Simulation summary

According to LDA, cubic copper [Fm-3m, #225] (remark: doubtful) has an arithmetic mean of the Voigt and Reuss shear moduli of 64.34 GPa, an E_VRH of 173.8 GPa, a second-order elastic constant C11 of 238.1 GPa, a second-order elastic constant C12 of 172.0 GPa, a second-order elastic constant C44 of 100.3 GPa and a polycrystalline Poisson's ratio ν (Hill average) of 0.351. In experiments on it, the shear modulus is 44 GPa (approximate value), the Young's modulus is 123 GPa (approximate value), the C11 is 170 GPa (fcc, single crystal, 298 K), the C12 is 122.1 GPa (fcc), the C44 is 75.1 GPa (fcc, single crystal, 298 K) and the Poisson's ratio is 0.35 (298 K).
According to PET-OMAD-S+D3(BJ) (machine-learned potential), monoclinic Y2ScAlN4 [P2/m, #10] has an arithmetic mean of the Voigt and Reuss shear moduli of 119.8 GPa, an E_VRH of 296.3 GPa, a polycrystalline Poisson's ratio ν (Hill average) of 0.237, a longitudinal acoustic velocity (polycrystalline average) of 8.022 km/s, a transverse elastic wave velocity in the polycrystal of 4.711 km/s and an elastic Debye temperature θ_D of 683.6 K.
At the PET-OMat-S (machine-learned potential) level, tetragonal TlGa2P3 [I-4m2, #119] (fixed TlIn2P3 cell) shows an arithmetic mean of the Voigt and Reuss shear moduli of 30.27 GPa, an E_VRH of 65.89 GPa, a second-order elastic constant C11 of 69.55 GPa, a second-order elastic constant C12 of 0.23 GPa, a second-order elastic constant C13 of 11.18 GPa and a second-order elastic constant C33 of 55.88 GPa.
According to PET-MAD-S 1.6+D3(BJ) (machine-learned potential), tetragonal BaZnSbF [P4/nmm, #129] (fixed BaZnAsF cell) has an arithmetic mean of the Voigt and Reuss shear moduli of 30.23 GPa, an E_VRH of 80.70 GPa, a second-order elastic constant C11 of 146.4 GPa, a second-order elastic constant C12 of 53.65 GPa, a second-order elastic constant C13 of 68.38 GPa and a second-order elastic constant C33 of 83.82 GPa.
At the LDA level, wurtzite indium mononitride [P63mc, #186] shows an arithmetic mean of the Voigt and Reuss shear moduli of 56.48 GPa, an E_VRH of 149.9 GPa, a second-order elastic constant C11 of 226.9 GPa, a second-order elastic constant C12 of 114.2 GPa, a second-order elastic constant C13 of 94.48 GPa and a second-order elastic constant C33 of 239.3 GPa. Experimentally, it has a C12 of 104 GPa (wurtzite, 300 K). Experimentally, InN (P63mc) has a C11 of 225 GPa (film, grazing-incidence inelastic x-ray scattering), a C13 of 108 GPa (film, grazing-incidence inelastic x-ray scattering) and a C33 of 265 GPa (film, grazing-incidence inelastic x-ray scattering).
At the PBE level, monoclinic Sc2InAlN4 [P2/m, #10] shows an arithmetic mean of the Voigt and Reuss shear moduli of 117.9 GPa, an E_VRH of 294.8 GPa, a polycrystalline Poisson's ratio ν (Hill average) of 0.251, a longitudinal acoustic velocity (polycrystalline average) of 8.150 km/s and a transverse elastic wave velocity in the polycrystal of 4.702 km/s.
At the PBEsol level, monoclinic Cu2InGaO4 [P2/m, #10] shows an arithmetic mean of the Voigt and Reuss shear moduli of 47.19 GPa, an E_VRH of 128.0 GPa, a polycrystalline Poisson's ratio ν (Hill average) of 0.356, a longitudinal acoustic velocity (polycrystalline average) of 5.766 km/s and a transverse elastic wave velocity in the polycrystal of 2.726 km/s.
According to PET-OMat-S (machine-learned potential), cubic Ba2AsSbS6 [Fm-3m, #225] has an arithmetic mean of the Voigt and Reuss shear moduli of 32.61 GPa, an E_VRH of 82.16 GPa, a second-order elastic constant C11 of 109.2 GPa, a second-order elastic constant C12 of 30.83 GPa and a second-order elastic constant C44 of 28.83 GPa.
At the PET-OMAD-S (machine-learned potential) level, monoclinic CuCdS2 [C2/m, #12] shows an arithmetic mean of the Voigt and Reuss shear moduli of 17.27 GPa, an E_VRH of 47.08 GPa, a polycrystalline Poisson's ratio ν (Hill average) of 0.363, a longitudinal acoustic velocity (polycrystalline average) of 3.874 km/s, a transverse elastic wave velocity in the polycrystal of 1.795 km/s and an elastic Debye temperature θ_D of 227.2 K.
At the MACE-MPA-0 (machine-learned potential) level, orthorhombic HfNb3Ge4 [Pmmn, #59] shows an arithmetic mean of the Voigt and Reuss shear moduli of 48.48 GPa, an E_VRH of 132.0 GPa, a polycrystalline Poisson's ratio ν (Hill average) of 0.361, a longitudinal acoustic velocity (polycrystalline average) of 4.999 km/s, a transverse elastic wave velocity in the polycrystal of 2.329 km/s and an elastic Debye temperature θ_D of 301.5 K.
According to GFN1-xTB (tight binding), diamond-cubic Ge [Fd-3m] has an arithmetic mean of the Voigt and Reuss shear moduli of 33.71 GPa, an E_VRH of 87.04 GPa, a second-order elastic constant C11 of 104.8 GPa, a second-order elastic constant C12 of 51.67 GPa, a second-order elastic constant C44 of 39.52 GPa and a polycrystalline Poisson's ratio ν (Hill average) of 0.291. Experiment gives it a shear modulus of 55.7 GPa (isotropic average), a Young's modulus of 131.6 GPa (isotropic aggregate from single-crystal elastic data), a C11 of 128.53 GPa (single crystal, 293 K, high purity), a C12 of 48 GPa (diamond), a C44 of 67 GPa (single crystal, 293 K, ultrasonic) and a Poisson's ratio of 0.28.
According to PET-MAD-S 1.6 (machine-learned potential), trigonal In2ScAlN4 [P3m1, #156] has an arithmetic mean of the Voigt and Reuss shear moduli of 59.97 GPa, an E_VRH of 158.9 GPa, a second-order elastic constant C11 of 235.0 GPa, a second-order elastic constant C12 of 109.3 GPa, a second-order elastic constant C13 of 107.5 GPa and a second-order elastic constant C33 of 239.0 GPa.
According to SevenNet-l3i5 (machine-learned potential), tetragonal Pb2RuNbO6 [P4/mmm, #123] has an arithmetic mean of the Voigt and Reuss shear moduli of 62.87 GPa, an E_VRH of 167.1 GPa, a second-order elastic constant C11 of 280.9 GPa, a second-order elastic constant C12 of 96.74 GPa, a second-order elastic constant C13 of 103.5 GPa and a second-order elastic constant C33 of 292.2 GPa.
At the PBE level, orthorhombic SiGeO4 [Cmmm, #65] shows an arithmetic mean of the Voigt and Reuss shear moduli of 154.9 GPa, an E_VRH of 379.2 GPa, a polycrystalline Poisson's ratio ν (Hill average) of 0.224, a longitudinal acoustic velocity (polycrystalline average) of 9.239 km/s and a transverse elastic wave velocity in the polycrystal of 5.508 km/s.
At the PBE+D3(BJ) level, trigonal elemental selenium [P3121, #152] shows an arithmetic mean of the Voigt and Reuss shear moduli of 18.96 GPa, an E_VRH of 46.25 GPa, a second-order elastic constant C11 of 35.65 GPa, a second-order elastic constant C12 of 9.31 GPa and a second-order elastic constant C13 of 26.79 GPa. In the lab, it shows a shear modulus of 9 GPa, a Young's modulus of 23.4 GPa (hexagonal, isotropic average of single-crystal elastic constants, ultrasonics), a C11 of 19.8 GPa (at room temperature, on a single crystal), a C12 of 7.1 GPa (hexagonal, single crystal, 300 K) and a C13 of 26.2 GPa (hexagonal, single crystal, 300 K).
At the PET-OMat-S (machine-learned potential) level, Na2Cu2MoO6 [C2] shows an arithmetic mean of the Voigt and Reuss shear moduli of 38.36 GPa, an E_VRH of 96.35 GPa, a polycrystalline Poisson's ratio ν (Hill average) of 0.256, a longitudinal acoustic velocity (polycrystalline average) of 5.189 km/s, a transverse elastic wave velocity in the polycrystal of 2.971 km/s and an elastic Debye temperature θ_D of 421.4 K.
According to PBE, β-mercury(II) sulfide [F-43m, #216] has an arithmetic mean of the Voigt and Reuss shear moduli of 15.46 GPa, an E_VRH of 42.12 GPa, a second-order elastic constant C11 of 61.43 GPa, a second-order elastic constant C12 of 45.43 GPa, a second-order elastic constant C44 of 23.99 GPa and a polycrystalline Poisson's ratio ν (Hill average) of 0.362. In the lab, it shows a C11 of 81.3 GPa (cubic), a C12 of 62.2 GPa (β, 300 K) and a C44 of 26.4 GPa (cubic).
At the PBEsol level, tetragonal Ga2AsSb [P-4m2, #115] (fixed In2AsSb cell) shows an arithmetic mean of the Voigt and Reuss shear moduli of 25.30 GPa, an E_VRH of 54.02 GPa, a second-order elastic constant C11 of 56.73 GPa, a second-order elastic constant C12 of -1.22 GPa, a second-order elastic constant C13 of 6.83 GPa and a second-order elastic constant C33 of 49.01 GPa.
At the PET-OMat-S (machine-learned potential) level, rhombohedral Be3CdS3Se [R3m, #160] shows an arithmetic mean of the Voigt and Reuss shear moduli of 39.65 GPa, an E_VRH of 100.2 GPa, a second-order elastic constant C11 of 117.4 GPa, a second-order elastic constant C12 of 35.52 GPa, a second-order elastic constant C13 of 40.38 GPa and a second-order elastic constant C33 of 180.7 GPa.
According to PET-OMat-S (machine-learned potential), monoclinic In6AlAs5Sb2 [Cm, #8] has an arithmetic mean of the Voigt and Reuss shear moduli of 24.29 GPa, an E_VRH of 61.97 GPa, a polycrystalline Poisson's ratio ν (Hill average) of 0.275, an empirical Vickers hardness estimate of 3.669 GPa, a longitudinal acoustic velocity (polycrystalline average) of 3.887 km/s and a transverse elastic wave velocity in the polycrystal of 2.164 km/s.
At the PET-OMat-S (machine-learned potential) level, rhombohedral Hf2Zr3C5 [R-3m, #166] shows an arithmetic mean of the Voigt and Reuss shear moduli of 161.4 GPa, an E_VRH of 390.6 GPa, a second-order elastic constant C11 of 436.4 GPa, a second-order elastic constant C12 of 115.2 GPa, a second-order elastic constant C13 of 124.1 GPa and a second-order elastic constant C33 of 423.2 GPa.
At the MACE-MPA-0 (machine-learned potential) level, GeTiCSn [Pmm2] (remark: doubtful: it relaxed to a cell whose proportions differ from the given one's by over 8%) shows an arithmetic mean of the Voigt and Reuss shear moduli of 20.83 GPa, an E_VRH of 56.72 GPa, a polycrystalline Poisson's ratio ν (Hill average) of 0.362, a longitudinal acoustic velocity (polycrystalline average) of 4.248 km/s, a transverse elastic wave velocity in the polycrystal of 1.977 km/s and an elastic Debye temperature θ_D of 246.0 K.
According to PBEsol, tetragonal Sn2GeSi [P-4m2, #115] has an arithmetic mean of the Voigt and Reuss shear moduli of 34.19 GPa, an E_VRH of 85.36 GPa, a second-order elastic constant C11 of 107.2 GPa, a second-order elastic constant C12 of 22.99 GPa, a second-order elastic constant C13 of 39.97 GPa and a second-order elastic constant C33 of 88.72 GPa.
According to PET-MAD-S 1.6 (machine-learned potential), trigonal Al3Ga3N4As2 [P3m1, #156] has an arithmetic mean of the Voigt and Reuss shear moduli of 58.65 GPa, an E_VRH of 152.7 GPa, a second-order elastic constant C11 of 192.1 GPa, a second-order elastic constant C12 of 83.23 GPa, a second-order elastic constant C13 of 90.01 GPa and a second-order elastic constant C33 of 256.1 GPa.